Calculated properties

Within rVV10, tetragonal BaNi2PAs (space group No. 99) (no spin) is found to have a computed band gap of 0.00 eV.
rutile ZnF2 (space group No. 136) was studied in PBE, where its computed band gap equals 3.44 eV. Measurements on it find a band gap of 7.0 eV.
Within HSEsol, WSe2 (space group R3m) (on the lattice of WS2) is found to have a computed band gap of 1.12 eV. Experiment gives unstrained WSe2 (2H, P63/mmc) a band gap of 1.3 eV (time-resolved ARPES).
Within HSE06, tetragonal PbSc2SnO6 (space group No. 123) is found to have a computed band gap of 0.00 eV.
Within SCAN, trigonal TiWAl2 (space group No. 156) is found to have a computed band gap of 0.00 eV.
Within PBE, hexagonal In2GaAlS6 (space group No. 187) (at 0.5 GPa) is found to have a computed band gap of 0.20 eV.
Within PBEsol+SOC, a freestanding sheet of TiWS2Se2 is found to have a computed band gap of 0.00 eV.
tetragonal MgLaScO4 (space group No. 107) was studied in GW (G₀W₀@PBE), where its computed band gap equals 4.33 eV.